Calculations on monoclinic GaGeSiO6 (P2) (+1.5% equibiaxial strain in (010)) with DFT (LDA) yield an average DOS within approximately ±0.2 eV of the Fermi level of 0.876 states/eV per atom, a strain energy per atom of 0.915 meV/atom and an avg. in-plane stress (+ = tension) of 0.789 GPa. With SevenNet-0 (machine-learned potential), we obtain for tetragonal FePt3 (P4/mmm) (under uniaxial strain of +1.6% in the [001] direction, other dimensions fixed) a strain energy per atom of 3.500 meV/atom and a uniaxial stress σ (positive in tension) of 4.742 GPa. Calculations on orthorhombic PbCaTi2O6 (Pmm2) (constrained to the BaCaTi2O6 lattice) with DFT-PBEsol yield an average nearest-neighbor distance ⟨d_NN⟩ of 1.993 Å and an average distance from the Pb site to its 12 nearest neighbors of 2.852 Å. Calculations on NiCoPt2 (Cmmm) (-1% biaxial strain in the (010) plane) with vdW-DF-cx yield a magnetization M of 0.78 μB per atom. With PW91, we obtain for Ge an average DOS within approximately ±0.2 eV of the Fermi level of 0.027 states/eV per atom. With DFT-PBE, we obtain for monoclinic AlB7N8 (Cm) a lattice parameter along the a axis of 11.54 Å, a unit-cell edge length b of 2.628 Å, a unit-cell edge length c of 8.752 Å, a crystallographic density D_x of 3.433 g/cc, an average nearest-neighbor distance ⟨d_NN⟩ of 1.579 Å and a β (conventional cell) of 128.5 deg. With MACE-MPA-0 (machine-learned potential), we obtain for orthorhombic TiMoAl2 (Pmmm) a K_0 of 176 GPa. Calculations on Hg3SeTe2 (C2221) with WC yield an enthalpy of formation of -0.19 eV atom⁻¹. With PET-OMAD-S (machine-learned potential), we obtain for rhombohedral YSc3P4 (R-3m) a K_0 of 91 GPa. With DFT-r2SCAN, we obtain for monoclinic In2GaYN4 (Pm) (-2% strain applied along the [001] axis) a hole conductivity effective mass (directional harmonic mean) of 2.107 m₀, a strain energy per atom of 2.841 meV/atom and a uniaxial stress σ (positive in tension) of -2.917 GPa. With DFT-PBEsol, we obtain for orthorhombic BaSi (Cmcm) (-1.5% equibiaxial strain in (001)) a strain energy per atom of 3.328 meV/atom and an avg. in-plane stress (+ = tension) of -1.250 GPa. Calculations on trigonal WMoSe2Te2 (P3m1) (strained +6.75% in shear between [11-20] and [0001]) with HSE06@PBE yield a calculated band gap of 0.96 eV. As measured, ZrSiS (P4/nmm) has a volume of 16.95 Å³/atom (diffraction). Calculations on tetragonal ZrSiS (P4/nmm) with MACE-MPA-0 (machine-learned potential) yield a V/N of 16.8 Å^3/atom. Calculations on trigonal Al2InGa3N6 (P31m) with DFT-PBEsol yield a hole conductivity effective mass (directional harmonic mean) of 0.492 m₀. Calculations on hexagonal BN (+1.6% strain applied along the [1-100] axis) with non-SCC DFTB+LJ (tight binding) (remark: doubtful) yield a hole conductivity effective mass (directional harmonic mean) of 0.976 m₀. With PET-OMat-S (machine-learned potential), we obtain for FeCoNi2 (R-3m) a V/N of 11.0 Å^3/atom.